Computed values

* orthorhombic TiRu2NbO8 (Cmmm): PBEsol (remark: doubtful) mean atomic volume 10.7 Å^3/atom
* zincblende cadmium(II) sulfide, +1.5% [001] uniaxial strain: PBEsol mean atomic volume 24.9 Å^3/atom; vs observed: unstrained CdS (F-43m): volume 24.81 Å³/atom (diffraction)
* rhombohedral SiSn (R3m): PBE mean atomic volume 27.7 Å^3/atom
* orthorhombic PbTi3O8 (Cmmm): MACE-MPA-0 (machine-learned potential) mean atomic volume 11.6 Å^3/atom